DFT results

When tetragonal barium metatitanate is calculated with HSE03, the calculated direct gap Eg,dir is 3.539 eV. In experiments on it, the smallest direct gap is 3.05 eV (tetragonal, single crystal, 298 K, from k^2 extrapolation, optical absorption edge).
When BaMgTe2O7 [Ama2] is calculated with PBE, the calculated direct gap Eg,dir is 1.975 eV.
When a sheet of Mo2SeS3 is calculated with HSE03, the calculated direct gap Eg,dir is 2.172 eV.
We ran PBE0@PBE on α-cristobalite silicon(IV) oxide [No. 96] (under uniaxial strain of -1% in the [110] direction) and found that its calculated direct gap Eg,dir is 8.048 eV. When unstrained SiO2 (P42/mnm) is measured, the optical gap is 8.75 eV (single crystal, 290 K, optical absorption threshold).
We ran HSE06 on GeBi2Ga2S7 [No. 164] (remark: doubtful: the step to a band edge, which was taken from another method's bands, may not hold here) and found that its calculated direct gap Eg,dir is 1.224 eV.
When GeSi2 [No. 12] is calculated with PBE0, the calculated direct gap Eg,dir is 2.409 eV.
We ran HSEsol on Li4GeSiSe6 [No. 8] (using the Li4GeSiS6 cell parameters) and found that its calculated direct gap Eg,dir is 2.735 eV.
When β-disodium disulfide (under uniaxial strain of +0.5% in the [0001] direction) is calculated with HSE06, the calculated direct gap Eg,dir is 2.346 eV.
We ran PBE0 on gamma-CuI [F-43m] (-0.75% biaxial strain in the (111) plane) and found that its calculated direct gap Eg,dir is 2.917 eV. Measurements on unstrained CuI (sphalerite, F-43m) find a band gap of 3.06 eV (298 K).
When indium(II) telluride (InTe) [No. 194] is calculated with PBE0, the calculated direct gap Eg,dir is 1.530 eV. Experimentally, InTe (P63/mmc) has a band gap of 2.1 eV (film, 1 layer, scanning tunnelling spectroscopy).
When HfSn3O8 [No. 6] (uniaxially strained by +1.6% along [100], zero transverse strain) is calculated with PBE0, the calculated direct gap Eg,dir is 4.709 eV.
We ran HSE06@PBE on MgGeO3 [C2/m] and found that its calculated direct gap Eg,dir is 4.449 eV. When MgGeO3 (Pbca) is measured, the optical gap is 5.68 eV (polycrystal, 295 K, diffuse reflectance).